First-principles data

With PBE0@PBE, we obtain for Ga3AlO6 (#8) (biaxial ε∥ = -0.5%, (100) plane) a computed band gap of 4.93 eV. In the lab, Al0.5Ga1.5O3 (alloy, monoclinic beta, C2/m) shows a band gap of 5.15 eV (film, XPS energy loss onset).
Calculations on TaRu3 (Pm-3m) (+0.5% uniaxial strain along [110]) with vdW-DF-C09 (remark: doubtful: the k-mesh, or the interpolation on it, may be too coarse) yield an energy difference ΔE with respect to the unstrained lattice of 0.449 meV per atom and an applied uniaxial stress (σ > 0 for tension) of 1.951 GPa.
With DFT (PBEsol), we obtain for cubic CsPbBr3 (Pm-3m) (+0.8% uniaxial strain along [111]) an atomic volume of 42.2 Å3/atom. Measurements on unstrained CsPbBr3 (Pm-3m) find a volume of 40.45 Å³/atom (diffraction).
With DFT (r2SCAN), we obtain for KBaMnO3 (Cmce) a largest local spin magnetic moment μ_spin of 3.630 Bohr magnetons.
Calculations on ZrSiC2 (#156) with DFT (PBE) (remark: doubtful: the cell is unstable against strain in DFT) yield a GH of 31.32 GPa, a Hill Young's modulus EH of 88.15 GPa, an elastic modulus C11 of 270.5 GPa, an elastic modulus C12 of 90.13 GPa, an elastic modulus C13 of 96.83 GPa and an elastic modulus C33 of 322.6 GPa.
With DFT (PBE), we obtain for perovskite-type Sc3BIn a density of states N(E) averaged over approximately EF ± 0.2 eV of 0.957 states/eV per atom.
With DFT (LDA), we obtain for SnWTe4 (#187) (+3% biaxial strain in (0001), no Poisson relaxation) a density of states N(E) averaged over approximately EF ± 0.2 eV of 0.393 states/eV per atom.
Calculations on Mg3SSe2 (#156) (-1.5% axial strain along [11-20] at fixed cross-section) with DFT (PBE) yield an energy difference ΔE with respect to the unstrained lattice of 1.456 meV per atom and an applied uniaxial stress (σ > 0 for tension) of -1.192 GPa.